With r²SCAN, we obtain for CuNbS2 (P63/mmc) a heat of formation of -0.87 eV per atom.
Calculations on BeF2 (I-43m) with r2SCAN+rVV10 yield an εs of 2.5.
With r²SCAN, we obtain for oP10-chromium tetraboride a heat of formation of -0.27 eV per atom.
With r²SCAN, we obtain for NaH2Se(SeH) (P21) a ρ_calc of 2.58 g/cc, an E_hull (compound itself excluded from the hull) of 34 meV/atom and a cohesive energy per atom of 2.52 eV per atom.
Calculations on K2Zn3SnAs4 (Cm) with r2SCAN+rVV10 yield a heat of formation of -0.45 eV per atom.
Calculations on Si₁₀O₁₉ (No. 1) with r²SCAN yield a theoretical band gap of 4.97 eV.
With r²SCAN, we obtain for CaInGa (No. 62) a ρ_calc of 5.16 g/cc, a cohesive energy per atom of 2.97 eV per atom and an electronic density of states at the Fermi level N(EF) of 0.314 per eV per atom.
Calculations on zirconium(II) bromide (No. 160) with r2SCAN, averaged at 300 K yield an average hole effective mass of 0.68 mₑ.
With r2SCAN+rVV10, from the elastic constants, we obtain for SrTh₂N₂F₄ (No. 139) a vL (polycrystal) of 5.00 km s⁻¹, a polycrystalline transverse sound velocity of 2.70 km s⁻¹ and a ΘD (elastic) of 353 K.
Calculations on La3RuN (Pnma) with r²SCAN yield a magnetization M of 0.00 μ_B/atom.
Calculations on MgGe₂As₂ (No. 141) with r²SCAN yield a heat of formation of -0.23 eV per atom.
Calculations on Tl₄WMoO₈ (No. 1) with r2SCAN+rVV10 yield an orientation-averaged dn/dp of 43.21 10⁻³ per GPa, a maximum stress-optic constant C of 50.39 per TPa, a maximum acousto-optic figure of merit M2 for longitudinal waves of 159.4 10⁻¹⁵ s³/kg and a max. Brillouin FOM (n⁷p²/ρv) of 920 10⁻⁹ m² s/kg.
Calculations on CaWN3 (C2/m) with r2SCAN, averaged at 300 K yield an average hole effective mass of 1.16 mₑ.
With r2SCAN+rVV10, we obtain for ZrTaO3(BO3) (R3) a ρ_calc of 6.23 g/cc, an E_hull (compound itself excluded from the hull) of 158 meV/atom and a cohesive energy per atom of 7.29 eV per atom.
With HSE, we obtain for sphalerite-type cadmium(II) telluride a theoretical Eg^dir of 1.57 eV. When it is measured, the band gap is 1.49 eV (300 K).
Calculations on ThAu₂P₂ (No. 141) with r²SCAN yield a magnetization M of 0.00 μ_B/atom.
With a fit to the RPA's screening (on r2SCAN's bands), we obtain for mercury indium selenide (No. 82) a screening parameter μ of 1.16 Å⁻¹.
Calculations on CeRuGa₂ (No. 63) with r²SCAN yield a mean atomic volume of 18.5 Å³ per atom.
With r²SCAN, we obtain for CaMg₄Pd (No. 63) a solar absorptance of a flat surface of 20 %, a plasmonic figure of merit −ε′/ε″ at 532 nm of 1.73, a reflectivity at 532 nm of 78 %, a visible light transmittance of a film 10 nm thick of 33 % and a polarization contrast in reflectance at 532 nm of 7 points.
Calculations on InGa₂Se₃ (No. 15) with r2SCAN+rVV10 yield a mean effective mass m* of the heavier charge carrier of 0.36 mₑ.
Calculations on lithium zinc phosphide (No. 216) with HSE yield a theoretical band gap of 2.07 eV. As measured, it has a band gap of 2.04 eV (optical measurement at room temperature).
With an optimally tuned hybrid (PBE-based, with a spin-orbit correction), we obtain for AgRh(CO₃)₂ (No. 148) a min. direct gap minus Eg (optimally tuned hybrid DFT) of 0.06 eV.
Calculations on Sr₂Y₃As₃ (No. 139) with r²SCAN yield a ρ_calc of 4.29 g/cc and a cohesive energy per atom of 4.38 eV per atom.
With HSE, we obtain for β-SbO2 (C2/c) a theoretical band gap of 3.51 eV. As measured, SbO2 (Pna21) has a band gap of 3.26 eV (powder, UV-vis absorption at room temperature).
Calculations on ScAl₃C₃ (No. 194) (start: HSE06) with G0W0 from HSE06 yield a lowest direct HSE06+G0W0 bandgap of 2.65 eV and a G0W0 offset of the lowest direct gap above the band gap (HSE06 starting point) of 1.52 eV.
Calculations on cadmium tin diphosphide chalcopyrite with r²SCAN yield a mean atomic volume of 25.5 Å³ per atom.
With r2SCAN+rVV10, we obtain for Be(N₃)Cl (No. 13) a mean atomic volume of 14.4 Å³ per atom.
With r²SCAN, we obtain for RbZnAsO₄ (No. 4) a theoretical Eg^dir of 3.43 eV.
Calculations on RbYSe₂ (No. 166) with r2SCAN+rVV10 yield an orientation-averaged dn/dp of 14.02 10⁻³ per GPa, a maximum stress-optic constant C of 10.1 per TPa, a maximum acousto-optic figure of merit M2 for longitudinal waves of 8.06 10⁻¹⁵ s³/kg and a max. Brillouin FOM (n⁷p²/ρv) of 298.9 10⁻⁹ m² s/kg.
With a learned potential, which relaxed it where DFT didn't, we obtain for Na₃Ba₃O₄ (No. 164) an average atomic volume at the MLIP-relaxed geometry of 21.79 Å³ per atom, a formation energy after relaxation with a machine-learned potential only of -2.067 eV per atom and an energy relative to competing phases after MLIP-only relaxation of 83 meV/atom.
Calculations on γ-TiAl (P4/mmm) with r²SCAN yield a room-temperature resistivity of 16.9 uOhm cm. Experiment gives TiAl (phase not stated) a resistivity of 48.5 μΩ cm (fused sample).
Calculations on Cs₂SeI₆ (No. 225) with G0W0 from r2SCAN (with r2SCAN's spin-orbit coupling added) yield a theoretical spin-orbit-corrected G0W0 minimum direct gap of 1.92 eV and a theoretical difference between the direct and fundamental band gaps (G0W0+SOC) of 0.35 eV.